DFT results

crystal & space group & case & theory & remark & result & expt. \\
\hline
Ba3SrTa2O9 & P-3m1 & - & PBEsol & - & lattice parameter along the a axis 5.943 Å; c-axis length 7.575 Å; density 7.207 g/cm³; nearest-neighbor distance averaged over all atoms 2.180 Å; shortest Ba–neighbor distance in the first coordination shell 2.901 Å; longest center-to-vertex distance in the Ba coordination polyhedron 2.974 Å & a = 5.95, c = 7.47 Å (powder) \\
cubic perovskite CsCdF3 & #221 & (111) in-plane biaxial strain of +1% & PBE & - & lattice parameter along the a axis 4.575 Å; density 5.245 g/cm³; nearest-neighbor distance averaged over all atoms 2.473 Å; shortest Cd–neighbor distance in the first coordination shell 2.287 Å; longest center-to-vertex distance in the Cd coordination polyhedron 2.287 Å; ε$_{⊥}$ (normal to the (111) plane) -0.969 % & unstrained CsCdF3 (Pm-3m): a = 4.47 Å; unstrained CsCdF3 (perovskite (cubic), Pm-3m): density = 5.639 g/cm³ (298 K, X-ray) \\
ordered Si$_{0.5}$Sn$_{0.5}$ & Cm & ε$_{biax}$ = +2% in the (001) plane & PBEsol & - & lattice parameter along the a axis 14.28 Å; b lattice parameter 4.299 Å; c-axis length 7.262 Å; density 4.458 g/cm³; nearest-neighbor distance averaged over all atoms 2.529 Å; shortest Sn–neighbor distance in the first coordination shell 2.597 Å & - \\
Nb$_{2}$HfN$_{3}$ & P4/mmm & - & r²SCAN & - & lattice parameter along the a axis 3.139 Å; c-axis length 13.40 Å; density 10.22 g/cm³; nearest-neighbor distance averaged over all atoms 2.197 Å; shortest Hf–neighbor distance in the first coordination shell 2.205 Å; longest center-to-vertex distance in the Hf coordination polyhedron 2.242 Å & - \\
ZnCoO$_{2}$ & P3m1 & ε$_{biax}$ = -3% in the (0001) plane & LDA & not the ground state & lattice parameter along the a axis 3.047 Å; c-axis length 5.324 Å; density 6.064 g/cm³; nearest-neighbor distance averaged over all atoms 1.902 Å; shortest Co–neighbor distance in the first coordination shell 1.891 Å; longest center-to-vertex distance in the Co coordination polyhedron 1.925 Å & - \\
CrV$_{3}$O$_{8}$ & C2/m & ε$_{biax}$ = +3% in the (100) plane & PBE & - & lattice parameter along the a axis 8.806 Å; b lattice parameter 5.885 Å; c-axis length 4.708 Å; density 4.530 g/cm³; nearest-neighbor distance averaged over all atoms 1.927 Å; shortest O–neighbor distance in the first coordination shell 1.901 Å & - \\
Cu2O & Pn-3m & - & PBEsol & - & lattice parameter along the a axis 4.224 Å; density 6.304 g/cm³; nearest-neighbor distance averaged over all atoms 1.829 Å; shortest Cu–neighbor distance in the first coordination shell 1.829 Å; longest center-to-vertex distance in the Cu coordination polyhedron 1.829 Å & a = 4.27 Å (cuprite, 299 K), density = 6 g/cm³ (cubic) \\
ordered Hf$_{0.5}$Zr$_{0.5}$S$_{1.5}$Se$_{0.5}$ & P3m1 & -1% [0001] uniaxial strain & PBE+D3(BJ) & - & lattice parameter along the a axis 3.644 Å; c-axis length 11.53 Å; density 5.569 g/cm³; nearest-neighbor distance averaged over all atoms 2.566 Å; shortest S–neighbor distance in the first coordination shell 2.541 Å; longest center-to-vertex distance in the S coordination polyhedron 2.545 Å & - \\
ZrHf$_{2}$S$_{6}$ & C2/m & ε$_{biax}$ = -1.5% in the (001) plane & PBE+D3(BJ) & - & lattice parameter along the a axis 12.90 Å; b lattice parameter 3.562 Å; c-axis length 8.559 Å; density 5.571 g/cm³; nearest-neighbor distance averaged over all atoms 2.534 Å; shortest S–neighbor distance in the first coordination shell 2.529 Å & - \\
Co6Cu & R-3m & +2% biaxial strain in the (0001) plane & PBEsol & - & lattice parameter along the a axis 2.504 Å; c-axis length 41.90 Å; density 9.130 g/cm³; nearest-neighbor distance averaged over all atoms 2.433 Å; shortest Co–neighbor distance in the first coordination shell 2.414 Å; longest center-to-vertex distance in the Co coordination polyhedron 2.526 Å & - \\
SnPtSSe3 & P3m1 & - & PBE+D3(BJ) & - & lattice parameter along the a axis 3.770 Å; c-axis length 10.67 Å; density 7.365 g/cm³; nearest-neighbor distance averaged over all atoms 2.587 Å & - \\
ordered ScGa$_{0.5}$Al$_{0.5}$O$_{3}$ & Cm & ε$_{biax}$ = +3.6% in the (100) plane & PBEsol & - & lattice parameter along the a axis 11.75 Å; b lattice parameter 3.274 Å; c-axis length 5.981 Å; density 4.119 g/cm³; nearest-neighbor distance averaged over all atoms 1.902 Å; shortest O–neighbor distance in the first coordination shell 1.789 Å & - \\
beta1-ZnNi & P4/mmm & - & PBEsol & - & lattice parameter along the a axis 2.669 Å; c-axis length 3.228 Å; density 8.960 g/cm³; nearest-neighbor distance averaged over all atoms 2.483 Å; closest interatomic contact involving nickel 2.483 Å & a = 3.87 Å (L1_0, face-centred tetragonal cell) \\
ZnPb2SnO5 & P3m1 & - & rev-vdW-DF2 & - & lattice parameter along the a axis 3.351 Å; c-axis length 14.81 Å; density 7.823 g/cm³; nearest-neighbor distance averaged over all atoms 2.157 Å; shortest Sn–neighbor distance in the first coordination shell 2.133 Å; longest center-to-vertex distance in the Sn coordination polyhedron 2.194 Å & - \\
Cd3ZnTe2Se2 & Pm & -0.75% biaxial strain in the (001) plane & PBEsol & - & lattice parameter along the a axis 7.067 Å; b lattice parameter 4.320 Å; c-axis length 7.629 Å; density 5.816 g/cm³; nearest-neighbor distance averaged over all atoms 2.580 Å; shortest Se–neighbor distance in the first coordination shell 2.441 Å & - \\
Ga3NPAs & P3m1 & -2.4% biaxial strain in the (11-20) plane & PBE & - & lattice parameter along the a axis 3.694 Å; c-axis length 9.011 Å; density 5.025 g/cm³; nearest-neighbor distance averaged over all atoms 2.169 Å; shortest N–neighbor distance in the first coordination shell 1.954 Å; longest center-to-vertex distance in the N coordination polyhedron 2.252 Å & - \\
Sn$_{2}$VS$_{2}$Se$_{4}$ & Cm & ε$_{biax}$ = +2.25% in the (001) plane & PBE+D3(BJ) & - & lattice parameter along the a axis 20.02 Å; b lattice parameter 3.723 Å; c-axis length 5.515 Å; density 5.401 g/cm³; nearest-neighbor distance averaged over all atoms 2.558 Å; shortest V–neighbor distance in the first coordination shell 2.349 Å & - \\
ordered PbS$_{0.4}$Se$_{0.4}$Te$_{0.2}$ & I-4m2 & - & PBEsol & doubtful: the cell's symmetry or starting geometry may have kept it from a lower structure & lattice parameter along the a axis 4.857 Å; c-axis length 32.69 Å; density 5.967 g/cm³; nearest-neighbor distance averaged over all atoms 2.900 Å; shortest Te–neighbor distance in the first coordination shell 3.115 Å; longest center-to-vertex distance in the Te coordination polyhedron 3.115 Å & - \\
AsRuO$_{3}$ & R3m & ε$_{biax}$ = +1.6% in the (0001) plane & LDA & - & lattice parameter along the a axis 5.620 Å; c-axis length 6.881 Å; density 5.928 g/cm³; nearest-neighbor distance averaged over all atoms 1.893 Å; shortest Ru–neighbor distance in the first coordination shell 1.990 Å; longest center-to-vertex distance in the Ru coordination polyhedron 2.038 Å & - \\
ordered W$_{0.5}$Mo$_{0.5}$ & Imma & - & PBE & - & lattice parameter along the a axis 3.172 Å; b lattice parameter 4.490 Å; c-axis length 8.980 Å; density 14.53 g/cm³; nearest-neighbor distance averaged over all atoms 2.748 Å & - \\
ordered W$_{0.5}$Mo$_{0.5}$Te$_{2}$ & - & atomically thin sheet & PBE & - & lattice parameter along the a axis 3.548 Å; b lattice parameter 6.146 Å; nearest-neighbor distance averaged over all atoms 2.731 Å; thickness between the outermost atoms 3.619 Å; shortest Mo–neighbor distance in the first coordination shell 2.730 Å; longest center-to-vertex distance in the Mo coordination polyhedron 2.732 Å & - \\
ordered Si$_{0.5}$Ge$_{0.5}$ZrO$_{4}$ & Pmm2 & under 1 GPa pressure & PBE+D3(BJ) & - & lattice parameter along the a axis 3.213 Å; b lattice parameter 3.564 Å; c-axis length 10.99 Å; density 5.426 g/cm³; nearest-neighbor distance averaged over all atoms 1.913 Å; shortest Zr–neighbor distance in the first coordination shell 1.958 Å & - \\
AlInO$_{3}$ & P6$_{3}$/mmc & under 3 GPa pressure & PBEsol & - & lattice parameter along the a axis 3.240 Å; c-axis length 11.85 Å; density 5.853 g/cm³; nearest-neighbor distance averaged over all atoms 1.931 Å; shortest Al–neighbor distance in the first coordination shell 1.870 Å; longest center-to-vertex distance in the Al coordination polyhedron 1.874 Å & - \\
ordered Zr$_{0.25}$Ti$_{0.75}$O$_{2}$ & C222 & -1% [001] uniaxial strain & PBE & - & lattice parameter along the a axis 5.471 Å; b lattice parameter 10.07 Å; c-axis length 5.402 Å; density 4.048 g/cm³; nearest-neighbor distance averaged over all atoms 1.952 Å; shortest O–neighbor distance in the first coordination shell 1.922 Å & - \\
VInO$_{4}$ & I4$_{1}$/a & - & PBEsol & - & lattice parameter along the a axis 4.905 Å; c-axis length 10.90 Å; density 5.822 g/cm³; nearest-neighbor distance averaged over all atoms 1.816 Å; shortest V–neighbor distance in the first coordination shell 1.733 Å; longest center-to-vertex distance in the V coordination polyhedron 1.733 Å & VInO4 (phase not stated): density = 4.61 g/cm³ (crystalline phase) \\
Ni$_{2}$PdCoSi$_{8}$ & Cm & ε$_{biax}$ = +1.6% in the (010) plane & r²SCAN & - & lattice parameter along the a axis 12.98 Å; b lattice parameter 3.778 Å; c-axis length 6.805 Å; density 5.116 g/cm³; nearest-neighbor distance averaged over all atoms 2.335 Å; shortest Si–neighbor distance in the first coordination shell 2.312 Å & - \\
Bi2TeSe & P3m1 & +2% biaxial strain in the (0001) plane & PBE+D3(BJ) & - & lattice parameter along the a axis 4.410 Å; c-axis length 22.64 Å; density 8.159 g/cm³; nearest-neighbor distance averaged over all atoms 3.035 Å; shortest Se–neighbor distance in the first coordination shell 2.922 Å; longest center-to-vertex distance in the Se coordination polyhedron 3.135 Å & - \\
VTaS$_{2}$Se$_{2}$ & P3m1 & under 1.5 GPa pressure & PBE+D3(BJ) & - & lattice parameter along the a axis 3.283 Å; c-axis length 11.89 Å; density 6.792 g/cm³; nearest-neighbor distance averaged over all atoms 2.443 Å; average nearest-neighbor distance at the 6-coordinate V site 2.424 Å & - \\
Sc2S2Se & I-4m2 & at 6 GPa & LDA & - & lattice parameter along the a axis 3.664 Å; c-axis length 15.81 Å; density 3.644 g/cm³; nearest-neighbor distance averaged over all atoms 2.426 Å; shortest Se–neighbor distance in the first coordination shell 2.591 Å; longest center-to-vertex distance in the Se coordination polyhedron 2.591 Å & - \\
Al$_{7}$Cu & C2/m & - & r²SCAN & - & lattice parameter along the a axis 9.651 Å; b lattice parameter 5.587 Å; c-axis length 4.798 Å; density 3.435 g/cm³; nearest-neighbor distance averaged over all atoms 2.745 Å; conventional unit cell angle β 109.4 ° & - \\
bcc Nb & - & - & PBEsol & - & lattice parameter along the a axis 3.267 Å; density 8.850 g/cm³; nearest-neighbor distance averaged over all atoms 2.829 Å; shortest Nb–neighbor distance in the first coordination shell 2.829 Å; longest center-to-vertex distance in the Nb coordination polyhedron 2.829 Å & a = 3.3 Å (293 K, X-ray diffraction), density = 8.6 g/cm³ (fibre) \\
ZrO$_{2}$ & Pca2$_{1}$ & - & PBEsol & - & lattice parameter along the a axis 5.257 Å; b lattice parameter 5.051 Å; c-axis length 5.071 Å; density 6.078 g/cm³; nearest-neighbor distance averaged over all atoms 2.066 Å & a = 5.26, b = 5.068, c = 5.077 Å (diffraction, on the paper's own axes); ZrO2 (phase not stated): density = 5.8 g/cm³ (fused material) \\